DFT results

orthorhombic TaVAu4Ni2 in C222; PET-OMat-S (machine-learned potential); volume 15.5 Å3/atom
Mo10B4AsP in I422, -2% uniaxial strain along [100]; PBEsol; volume 12.3 Å3/atom
tetragonal Rb2ZnSnTe4 in I-42m; r²SCAN; enthalpy of formation -0.78 eV per atom
monoclinic Li3NbS2Se2 in Cc, ordering with Cc symmetry, 67% of pairs unlike; HSE06; enthalpy of formation -1.21 eV per atom
hexagonal zinc monoselenide in P63/mmc; r2SCAN-L; DOS within ~0.2 eV of EF 0.115 states/eV per atom; energy relative to the rock-salt phase 14.92 meV atom⁻¹
trigonal InAl5P3Sb3 in P3m1, (0001) in-plane biaxial strain of -0.8%; r²SCAN; ΔE vs. the undeformed cell 1.475 meV atom⁻¹; mean in-plane stress (negative in compression) -1.112 GPa
tetragonal MnCoCdSi in P4mm, (100) in-plane biaxial strain of +1.2%; PBEsol; net spin moment 0.63 Bohr magnetons per atom
monoclinic CaC2N2S2 in C2/c; PBEsol; enthalpy of formation -0.43 eV per atom
orthorhombic Ga2Al3N5 in Imm2; AM05 (remark: doubtful); electron band mass 0.37 m₀
rhombohedral MgZnPt3Si in R3m; PET-OMAD-S (machine-learned potential); isotropic shear modulus μ (Hill approximation) 55.27 GPa; isotropic Young's modulus in the Voigt–Reuss–Hill (VRH) scheme 149.4 GPa; elastic stiffness constant C11 280.1 GPa; elastic stiffness constant C12 118.8 GPa; elastic stiffness constant C13 99.28 GPa; elastic stiffness constant C33 313.2 GPa
pyrite-type magnesium dioxide; HSE12s; calculated minimum direct band gap 7.224 eV; vs expt.: MgO2 (Pa-3): optical gap = 4.41 eV (nanostructure, UV-Vis absorption)
SrAg4 in I4/mmm, +1.6% biaxial strain in the (100) plane, other dimensions held; PET-MAD-S 1.6 (machine-learned potential); ΔE vs. the undeformed cell 4.692 meV atom⁻¹; mean in-plane stress (negative in compression) 1.939 GPa